Simulation summary

Calculations on a two-dimensional (2D) nanosheet of Bi3SbSe6 with PBE+D3(BJ) yield a formation energy from the elements of -0.3 eV atom⁻¹.
With DFT (PBEsol), we obtain for trigonal Pb3Si3C2 (P3m1) a formation energy from the elements of 0.3 eV atom⁻¹.
With PBE+U, we obtain for orthorhombic NaCr4AgO8 (Pmmn) a formation energy from the elements of -1.9 eV atom⁻¹.
With MACE-MPA-0 (machine-learned potential), we obtain for NiPt (R-3m) a formation energy from the elements of 0.0 eV atom⁻¹. When NiPt (P4/mmm) is measured, the formation enthalpy is -19 kJ/mol (298 K, calorimetry).
Calculations on rhombohedral InGa3AlAs5 (R3m) with PET-OMat-S (machine-learned potential) yield a formation energy from the elements of -0.3 eV atom⁻¹.
Calculations on L12 ZrRh3 (Pm-3m) with PW91 yield a formation energy from the elements of -0.7 eV atom⁻¹.
With revPBE, we obtain for rhombohedral ordered NiS0.5Se0.5 (R-3m) (remark: doubtful: it includes the strain energy of another functional's geometry) a formation energy from the elements of -0.1 eV atom⁻¹.
Calculations on Cd6SeTe5 (Cm) with r2SCAN meta-GGA (remark: doubtful: it includes the strain energy of another functional's geometry) yield a formation energy from the elements of -0.6 eV atom⁻¹.
With DFT (PBE), we obtain for orthorhombic TaVSi (Pnma) a formation energy from the elements of -0.6 eV atom⁻¹.
With r2SCAN+rVV10, we obtain for monoclinic ScBiO3 (Cc) (remark: doubtful: it includes the strain energy of another functional's geometry) a formation energy from the elements of -2.7 eV atom⁻¹.
With rSCAN, we obtain for Heusler LiAg2In a formation energy from the elements of -0.2 eV atom⁻¹.
Calculations on B2 MnNi (Pm-3m) with DFT (PBE) (remark: not the ground state) yield a formation energy from the elements of 0.0 eV atom⁻¹.
With revPBE, we obtain for monoclinic LuYTa2O8 (C2) (remark: doubtful: it includes the strain energy of another functional's geometry) a formation energy from the elements of -3.2 eV atom⁻¹.
With DFT-LDA, we obtain for SnGeSb8Te14 (P2/m) a formation energy from the elements of -0.1 eV atom⁻¹.
With revPBE, we obtain for rhombohedral AgInO3 (R3m) (remark: doubtful: it includes the strain energy of another functional's geometry) a formation energy from the elements of -0.5 eV atom⁻¹.
With PW91, we obtain for CoCd2 (Fddd) (remark: doubtful: it includes the strain energy of another functional's geometry) a formation energy from the elements of 0.2 eV atom⁻¹.
Calculations on triclinic Al4PAsSb2 (P1) with DFT-LDA (remark: doubtful: it includes the strain energy of another functional's geometry) yield a formation energy from the elements of -0.3 eV atom⁻¹.
With DFT (PBE), we obtain for Co2HfPt2 (I4/mmm) a formation energy from the elements of -0.4 eV atom⁻¹.
With DFT (PBEsol), we obtain for MoP (P-6m2) a formation energy from the elements of -0.8 eV atom⁻¹.
With DFT (PBEsol), we obtain for orthorhombic FeCo2Ni (Pmm2) (remark: doubtful: it includes the strain energy of another functional's geometry) a formation energy from the elements of 0.0 eV atom⁻¹.
Calculations on orthorhombic ordered Zr0.25Hf0.75Si2 (C222) with DFT (PBE) (remark: doubtful: it includes the strain energy of another functional's geometry) yield a formation energy from the elements of -0.5 eV atom⁻¹.
With DFT (PBEsol), we obtain for tetragonal BaPbHf2O6 (P4/mmm) (remark: doubtful: it includes the strain energy of another functional's geometry) a formation energy from the elements of -3.0 eV atom⁻¹.
With RPBE, we obtain for trigonal InBN2 (P3m1) (remark: doubtful: it includes the strain energy of another functional's geometry) a formation energy from the elements of 0.4 eV atom⁻¹.
Calculations on monoclinic ScInSi2O7 (C2) with revPBE (remark: doubtful: it includes the strain energy of another functional's geometry) yield a formation energy from the elements of -2.5 eV atom⁻¹.